Calculated properties

compound & space group & system & method & remark & calculated band gap [eV] & expt. \\
\hline
Cr2 Cu5 Ni1 & I4/mmm & - & PBEsol+DMFT & - & 0.0 & - \\
D03 Fe3Al & - & under uniaxial strain of -2.4% in the [111] direction & hybrid DFT (HSE06) & - & 0.0 & unstrained Fe3Al (Fm-3m): band gap 0 eV (metallic, no gap) \\
C1 Ge2 Si11 & Imm2 & - & hybrid DFT (HSE06) & - & 0.4 & - \\
D019 Fe3Ge & - & (0001) plane strained biaxially by -3.6% & DFT-LDA & - & 0.0 & - \\
Co1 Ir2 Ru1 & Pmmm & UUD spin structure & PBEsol+SOC & - & 0.0 & - \\
ZnAl4As4S & R3m & - & GW (G0W0@r2SCAN) & - & 2.2 & - \\
Ca2Ag8BiSb & P-4m2 & +6.75% shear strain between [100] and [001] & HISS & - & 0.0 & - \\
NaAgTe & Cmme & - & DD-r2SCANH & - & 2.9 & - \\
MgAg2TiSe4 & I-4 & - & HSE12s & - & 2.2 & - \\
Cd1 Ga4 Sb4 Se1 & R3m & +1.6% (0001) biaxial strain, out-of-plane dimension fixed & WC & - & 0.0 & - \\
Se2 Te4 V3 & P-6m2 & - & vdW-DF2 & - & 0.0 & - \\
Rh1 Ti2 V3 & R-3m & - & WC & - & 0.0 & - \\
Cd2 Se1 Te5 Zn4 & P3m1 & - & HSE12s & - & 1.3 & - \\
Ge2S3Se & - & sheet & HSEsol & - & 0.8 & - \\
Ba2 O6 Pb1 Te1 & C2/m & - & TASK & - & 3.1 & - \\
Pd1 S1 & P63/mmc & (0001) plane strained biaxially by +1% & DFT (PBEsol) & - & 0.0 & unstrained Pd1 S1 (P42/m): optical gap 1.6 eV (at an unstated temperature) \\
Se1 Te1 Zr1 & I212121 & under uniaxial strain of -0.5% in the [010] direction & vdW-DF3-opt2 & - & 1.1 & - \\
TaMo4 & C2/m & - & optB88-vdW & - & 0.0 & - \\
Fe1 In2 S4 & I-4 & -1.5% (110) biaxial strain, out-of-plane dimension fixed & DFT (r2SCAN) & - & 0.3 & unstrained Fe1 In2 S4 (alloy, Fd-3m): band gap 1.38 eV (300 K, optical transmission) \\
2H-WTe2 & - & +1.5% strain along [11-20], no Poisson relaxation & hybrid DFT (HSE06) & - & 1.2 & WTe2 (Pmn21): band gap 0.07 eV (nanostructure, 1 layer, micro-focus laser ARPES at 30-40 K) \\
CsNbCl3 & P63/mmc & - & SCAN & doubtful: a missing or small moment may come from starting with too little spin, or none & 0.0 & - \\
C22H8NiO6S12 & P21/c & - & DFT-LDA & - & 0.6 & - \\
Ag2 Bi2 Li1 Rb3 & Pm & - & hybrid DFT (HSE06) & - & 1.1 & - \\
Ge4 Pt2 Ta3 Zr1 & Cm & under uniaxial strain of +0.5% in the [001] direction & hybrid DFT (HSE06) & - & 0.0 & - \\
C10H24P2O4 & C2/m & - & RS-DDH & - & 6.8 & - \\
C2 Si1 Ta1 & P-4m2 & - & DFT (r2SCAN) & - & 0.0 & - \\
Cs4 Hf1 O4 & C2/m & - & N12 & - & 0.6 & - \\
Ca1 N2 Zr1 & R-3m & - & DFT (PBEsol) & - & 0.4 & - \\
RuCoSi & P4/nmm & - & mBEEF & - & 0.0 & - \\
Ga2TeS & P-6m2 & P3m1 order with 0% unlike pairs & GW (G0W0@r2SCAN) & - & 1.6 & - \\
Au2 Co1 In1 Pd1 & P3m1 & - & hybrid DFT (HSE06) & - & 0.0 & - \\
Cs3 Nb1 O4 & Imm2 & +1.5% (001) biaxial strain, out-of-plane dimension fixed & DFT (PBEsol) & - & 3.4 & - \\